Q: What does Stillinger-Weber (force field) give for Zn4SeTe2S (Cm)?
A: The vt (polycrystal) is 2.517 km s⁻¹ and the elastic Debye temperature θD is 287.5 K.

Q: What does r2SCAN+SOC give for cubic CaMgScIn (F-43m, cubic)?
A: The DOS within ~0.4 eV of EF is 0.613 states/eV per atom.

Task: estimate the r2SCAN+rVV10 result for a tetragonal CrSnO4(100) slab (I-4m2, tetragonal) (3.8 Å slab).
Answer: net spin moment 0.33 μ_B/atom

Task: estimate the r2SCAN+rVV10 result for the (100) surface of Rb2CrCl4 (I4/mmm) (12.4 Å film) (remark: doubtful: it includes the strain energy of another functional's geometry).
Answer: surface formation energy 0.29 J m⁻²

Q: What does RS-DDH give for Cs at the K position in triclinic K2H4CdCr2O10 (P-1, triclinic) (25% Cs substitution)?
A: The theoretical largest gap near EF is 5.925 eV and the theoretical HOMO-LUMO gap is 5.925 eV.

In the lab, CuGaO2 (R-3m) shows a band gap of 2.55 eV (powder, optical absorption).
Task: estimate the AM05 result for delafossite CuGaO2 (R-3m, rhombohedral).
Answer: theoretical largest gap near EF 0.887 eV and theoretical HOMO-LUMO gap 0.887 eV

Q: What does HSE06 give for cubic ordered Ta0.75Nb0.25Ru3 (Im-3m, cubic)?
A: The vt (polycrystal) is 3.327 km s⁻¹ and the elastic Debye temperature θD is 455.6 K.

Q: What does GGA-PBEsol give for the (010) surface of Sc2Te3 (C2/c) (18.3 Å film) (remark: doubtful: the gap is so narrow that the bands may be crossed or inverted)?
A: The theoretical Eg is 0.09 eV.

Task: estimate the HSE06 result for rhombohedral Fe2Co2Ge (R-3m, rhombohedral).
Answer: DOS within ~0.2 eV of EF 0.305 states/eV per atom, spin polarisation near the Fermi level -33.79 % and largest on-site spin moment 3.120 Bohr magnetons

Q: What does r²SCAN give for orthorhombic K2NaI3 (Immm, orthorhombic)?
A: The E_form is -1.74 eV per atom.

Task: estimate the r²SCAN result for tetragonal ordered Ga0.4Al0.6P (I-4m2, tetragonal).
Answer: cell parameter a 3.867 Å and c 27.34 Å

Task: estimate the HISS result for neutral Rh on the In site (site 2 of 4) in triclinic Y3Rh4In7 (P-1, triclinic) (28-atom simulation cell).
Answer: DOS within ~0.4 eV of EF 0.435 states/eV per atom

Q: What does HISS give for Au at the Ru position in tetragonal RuCo2Ni (P4/mmm, tetragonal) (25% Au substitution)?
A: The DOS within ~0.4 eV of EF is 0.261 states/eV per atom, the spin polarisation near the Fermi level is -39.65 %, the net spin magnetization integrated over the cell is 26.61 Bohr magnetons and the largest on-site spin moment is 2.185 Bohr magnetons.

Task: estimate the r²SCAN result for ScCo2Ga3 (Cmcm).
Answer: DOS within ~0.4 eV of EF 0.521 states/eV per atom, Voigt–Reuss–Hill shear modulus 55.86 GPa, VRH Young's modulus 146.6 GPa, νH 0.312, aggregate compressional wave velocity VP 5.370 km s⁻¹ and vt (polycrystal) 2.808 km s⁻¹

Q: What does optB88-vdW give for Ge at the In position (next to 12 Cu, 1 In and 3 Mg) in monoclinic MgCu8In3 (Cm, monoclinic) (1/9 substitution)?
A: The DOS within ~0.4 eV of EF is 0.327 states/eV per atom.

Task: estimate the TPSS result for Al substituting for Mn in MnCo2Ge (Fm-3m) (25% Al).
Answer: DOS within ~0.4 eV of EF 0.321 states/eV per atom, spin polarisation near the Fermi level 75.42 %, net spin magnetization integrated over the cell 16.02 Bohr magnetons and largest on-site spin moment 3.048 Bohr magnetons

Q: What does MS-PBEl give for the (010) surface of Ge5S2SeTe2 (Cm) (4.0 Å film)?
A: The electron affinity is 4.03 eV.

Q: What does GGA-PBEsol give for tetragonal TaRhNiCu (I-4m2, tetragonal)?
A: The DOS within ~0.2 eV of EF is 0.452 states/eV per atom, the Fermi velocity averaged over the Fermi surface is 4.685 10⁵ m/s, the Voigt–Reuss–Hill shear modulus is 90.68 GPa, the VRH Young's modulus is 241.9 GPa, the elastic tensor component C11 is 299.4 GPa and the elastic tensor component C12 is 207.0 GPa.

Q: What does r2SCAN+D3(BJ) give for ScPdAuAg (I-4m2)?
A: The DOS within ~0.2 eV of EF is 0.379 states/eV per atom and the Fermi velocity averaged over the Fermi surface is 5.281 10⁵ m/s.

Q: What does r²SCAN give for the (100) surface of Ba2InTe4 (P21/m) (7.8 Å film)?
A: The surface formation energy is 0.39 J m⁻².

Task: estimate the LDA result for the (100) surface of NaAlI4 (I-4) (14.3 Å film).
Answer: electron affinity 3.04 eV

Q: What does r²SCAN give for a trigonal Ti2AgAl3(11-20) slab (P3m1, trigonal) (5.8 Å slab)?
A: The E_vac − EF is 3.86 eV.

Task: estimate the r2SCAN+SOC result for monoclinic Zr2PtGe2 (C2/m, monoclinic) (remark: doubtful: it includes the strain energy of another functional's geometry).
Answer: E_form -0.94 eV per atom

Q: What does r²SCAN give for a scheelite-type UGeO4(001) slab (5.5 Å slab) (remark: doubtful: the cell isn't fully relaxed)?
A: The net spin moment is 0.33 μ_B/atom.

Task: estimate the r²SCAN result for a hexagonal La2PtSe(11-20) slab (P6_3/mmc, hexagonal) (4.1 Å slab).
Answer: surface formation energy 0.89 J m⁻²

Task: estimate the MS0 result for monoclinic Cd4Zn2Se5Te (Cm, monoclinic).
Answer: theoretical largest gap near EF 1.005 eV and theoretical HOMO-LUMO gap 1.005 eV

Task: estimate the PBEsol+D3 result for a tetragonal KInTe2(100) slab (I4/mcm, tetragonal) (4.3 Å slab).
Answer: electron affinity 3.30 eV

Task: estimate the vdW-DF-cx result for the (010) surface of Au2ZnAl2 (Pmmn) (8.7 Å film).
Answer: theoretical Eg 0.00 eV

Q: What does r²SCAN give for H at the O position (next to 2 Ca and 4 Sr) in cubic ordered Sr0.75Ca0.25O (Pm-3m, cubic) (1/16 substitution)?
A: The cell parameter a is 5.089 Å, the ⟨d⟩ from the doped site to its 6 NNs is 2.648 Å and the relative change in mean atomic volume is 0.412 %.

Task: estimate the PET-OMat-S (machine-learned potential) result for Ga at the Al position (site 1 of 2) in orthorhombic Co2NiCuAl4 (Amm2, orthorhombic) (1/16 substitution).
Answer: substitution energy E_sub 0.60 eV

Q: What does r2SCAN+D3(BJ) give for Zr2VS4Te2 (Cm)?
A: The E_form is -1.31 eV per atom.

Task: estimate the r²SCAN result for triclinic Sr3PdGa3 (P-1, triclinic).
Answer: DOS within ~0.4 eV of EF 0.669 states/eV per atom